Within HSE, the (001) facet of titanium dioxide(B) (19.0 Å film) is found to have a computed minimum direct energy gap of 4.218 eV. In experiments on bulk TiO2 (anatase, I41/amd), the smallest direct gap is 3.98 eV (experiment quoted from earlier work).

The (010) facet of NbTaSi<sub>2</sub> (No. 38) (8.2 Å film) was studied in GGA-PBE, where its DOS within ~0.2 eV of E<sub>F</sub> equals 0.470 states/eV per atom.

Within GGA-PBE, a P-for-Sb substitution (next to 2 Fe, 1 Os and 3 Sb) in OsFeSb<sub>3</sub>As (No. 6) (16.7% P) is found to have a DOS within ~0.4 eV of E<sub>F</sub> of 0.410 states/eV per atom.

Within HSE06@PBE, a 2D sheet of In<sub>5</sub>GaTe<sub>6</sub> is found to have a computed E<sub>g</sub> of 2.17 eV.

rock-salt LaP (Fm-3m) was studied in r²SCAN (remark: doubtful: it includes the strain energy of another functional's geometry), where its ΔH<sub>f</sub> equals -1.82 eV per atom. In experiments on LaP (Fm-3m), the formation enthalpy is -72.2 kcal/mol (NaCl type).

The (010) surface of Ga2AlPAs2 (Imm2) (6.0 Å film) was studied in DFT-LDA, where its ionization energy equals 5.53 eV.

Within GGA-PBE, a neutral vacancy on the Si sublattice (next to 4 Si) in Si<sub>7</sub>Ge (No. 215) (32-atom cell, Ge-rich) (remark: doubtful: it includes the strain energy of another functional's geometry) is found to have a defect formation enthalpy ΔH<sub>f</sub> of 3.40 eV.

Within r2SCAN+D3(BJ)-ATM, an atomically thin sheet of In3TeSeS (Cm) (2 ML) (remark: doubtful) is found to have an ionization energy of 5.62 eV.

Within SCAN, iron mononitride (No. 119) (under +2.4% of biaxial strain in the (001) plane) is found to have a DOS within ~0.4 eV of E<sub>F</sub> of 0.536 states/eV per atom.

PbGeSSe (Pmn21) was studied in GGA-PBE, where its cell volume per atom equals 26.0 A^3/atom.

A neutral vacancy on the S sublattice (site 2 of 2) in a sheet of Al4TeSeS2 (supercell size: 32 atoms) was studied in GGA-PBEsol, where its computed maximum gap around the Fermi energy equals 1.105 eV and its computed HOMO-LUMO energy gap ΔE<sub>HL</sub> equals 1.105 eV.

Within HSEsol, the (110) facet of rock-salt strontium telluride (No. 225) (7.0 Å film) is found to have a computed minimum direct energy gap of 1.656 eV. Experiment gives bulk SrTe (Fm-3m) a smallest direct gap of 3.6 eV (optical spectroscopy).